DFT results

Ag1 Al2 Cu1 Se4 (I-42m) was studied in r2SCAN, where its ρ_calc equals 4.88 g/cc, its formation energy ΔEcp relative to the most competing phases equals 34 meV atom⁻¹ and its cohesive energy (E_coh) equals 3.72 eV/atom. Within Boltzmann equation in PET-MAD, on a structure that the potential relaxed and DFT didn't, Ca1 O6 Si1 Te1 (P312) (temperature: 300) is found to have an average κL at 300 K (MLIP, BTE) of 14.04 W/m-K, a largest eigenvalue of the κl tensor at 300 K (MLIP + BTE) of 17.81 W/m-K, a lowest directional lattice thermal conductivity at 300 K from the Boltzmann transport equation with a machine-learning interatomic potential of 6.51 W/m-K, a lattice thermal conductivity anisotropy ratio κ_max/κ_min at 300 K (BTE, machine-learned potential) of 2.74, an average lattice thermal conductivity without isotope scattering at 300 K from the Boltzmann transport equation with a machine-learned interatomic potential of 14.37 W/m-K and an average phonon linewidth-to-frequency ratio at 300 K from the Boltzmann transport equation with a machine-learned interatomic potential of 0.80 %. ordered AgInSe0.5S1.5 (C2) was studied in r²SCAN's bands fitted to HSE06's (with spin-orbit coupling), where its energy gap Eg of the band structure used, at the HSE06+SOC level equals 1.36 eV. Within r2SCAN, Al1 Mg1 O4 Sc1 (P2/m) is found to have a ΔEf of -3.39 eV/atom. Within r²SCAN+DMFT at 600 K with a fixed double counting, paramagnetic, with an assumed rate for phonons, L21 Co2VAl is found to have an electrical resistivity at 600 K from dynamical mean-field theory of 122 μΩ-cm. Within r²SCAN+rVV10, cubic Laves phase TaCr2 is found to have a V/N of 13.6 Å^3/atom. In experiments on TaCr2 (P63/mmc), the volume is 14.11 Å³/atom (diffraction). ordered In0.25Ga0.75N (Cm) was studied in r²SCAN with independent particles and G0W0's gap, at long wavelengths, where its long-wavelength birefringence in the independent-particle approximation equals 0.037 and its independent-particle refractive index in the long-wavelength limit equals 2.31. Within r2SCAN, Ba2 Ge3 Zn5 (Ibam) is found to have a ΔEf of -0.41 eV/atom. Within phonons alone in PBEsol, at 300 K, Ga5 Mg2 (I4/mmm) is found to have a 300 K mean free path of conduction electrons of 11.5 nm. Within rev-vdW-DF2, 1T-PtS2 (P-3m1) is found to have a V/N of 18.2 Å^3/atom. As measured, it has a volume of 18.26 Å³/atom (diffraction). Ba2 Hf1 O4 (I4/mmm) was studied in DD-r²SCANH with spin-orbit coupling, where its smallest vertical gap relative to the band gap Eg, both from DD-r2SCANH equals 0.14 eV. Hf1 S1 (Fm-3m) was studied in r2SCAN, where its G-modulus equals 48 GPa and its Young's modulus E equals 130 GPa. Mo1 O6 Sb2 (P-1) was studied in r²SCAN+rVV10, where its magnetization M equals 0.00 μB per atom. Within r2SCAN, the (211) surface of Ge1 Pd2 Sm1 (Pnma) is found to have a WF of 3.90 eV. Within HSE06+D3, Bi4Te3S3 (R3m) is found to have a computed bandgap of 0.56 eV. Experimentally, Bi2Te1.5S1.5 (alloy, R-3m) has a band gap of 0.2 eV (ARPES at 10-80 K). Within G0W0 from r²SCAN, Ca3SbN (Pm-3m) is found to have a computed G0W0 band gap to which the spectrum is shifted of 1.46 eV and a computed Eg^QP (G₀W₀) of 1.46 eV. Within r²SCAN+U, yttrium francisite (YCu3O2(SeO3)2Cl) is found to have a G-modulus of 35 GPa and a Young's modulus E of 94 GPa. orthorhombic CaTiO3 (Pnma) was studied in PBE0 (remark: without LO-TO splitting), where its highest-frequency Γ mode without LO–TO splitting equals 835 1/cm. TiSn2O4 (P42/mbc) was studied in r²SCANh, where its ΔEf equals -2.20 eV/atom. C1 O1 Sc4 (Imma) was studied in isotropic Eliashberg theory in r²SCAN, where its superconducting transition temperature from isotropic Eliashberg theory equals 0.1 K. Within r²SCAN+rVV10, from the optical spectrum, Pd1 Sb2 Y2 (P-4m2) is found to have a Drude plasma frequency of 2.07 eV. Within r²SCAN+rVV10, Au1 Sn1 Y2 (Amm2) is found to have a magnetization M of 0.00 μB per atom. The (010) surface of O4 Ta1 Tl1 (P2/c) was studied in r2SCAN, where its ionization potential (IP) equals 7.08 eV. Within r²SCAN+rVV10, ordered Ti2In0.5Al0.5N (P-3m1) is found to have a ΔEf of -1.29 eV/atom. In5 Rh3 Y2 (Cmc2_1) was studied in r²SCAN with the coupling to phonons, where its Sommerfeld constant from r2SCAN with any spin-orbit coupling correction included equals 18.64 mJ/(mol K²). The (110) surface of Ba1 O5 Ti2 (C2) was studied in r2SCAN, where its surface energy equals 0.87 J/m2. sulvanite Cu3NbS4 (P-43m) was studied in the Bethe-Salpeter equation (on r²SCAN's bands), where its Eb^BSE (lowest singlet exciton) equals 0.416 eV, its singlet–triplet energy gap ΔEST equals 174.4 meV and its splitting between the lowest singlet and the first non-dark singlet equals 124 meV. Within r²SCAN+rVV10, the (100) surface of Cd1 In2 S2 Se2 (F-43m) (remark: may be polar) is found to have a surface energy of 0.63 J/m2. The (310) surface of In5 Mg1 S8 (F-43m) was studied in r2SCAN, where its surface energy equals 0.37 J/m2. Within r²SCAN+rVV10, the (010) surface of NiPd2Te2 (Ibam) (no spin) is found to have a surface energy of 0.42 J/m2. Ga1 Ge3 Ho4 (Pmm2) was studied in r2SCAN (remark: 4f levels left out), where its computed bandgap equals 0.00 eV. Within r²SCAN, from the elastic constants, Mg2GeO4 (Fd-3m) is found to have a vL (polycrystal) of 8.58 km/s, a vt (polycrystal) of 4.99 km/s and a ΘD (elastic) of 762 K. Experiment gives it a longitudinal speed of sound of 8.54 km/s (spinel, polycrystal) and a transverse speed of sound of 4.9 km/s (spinel, polycrystal).